| Formula | Symmetry | Functional | Volume [Å³/atom] | lab value |
|---|---|---|---|---|
| Ta2O5 | C2/m | HSE06 | 14 | Ta2O5 (Pmmm): volume = 12.73 Å³/atom (diffraction) |
| LaTeI | Pnma | r2SCAN+rVV10 | 35 | - |
| Re2ZnO8 | P-3m1 | r2SCAN | 16 | - |
| In2Zr4C3 | P-3m1 | r2SCAN+rVV10 | 17 | - |
| SbC2N2F5 | Cmcm | r2SCAN+rVV10 | 16 | - |
| IrRe | P-6m2 | r2SCAN | 14 | - |
| InZn3CuS5 | P1 | r2SCAN | 20 | - |
| CuP15 | P2_1/m | r2SCAN | 23 | - |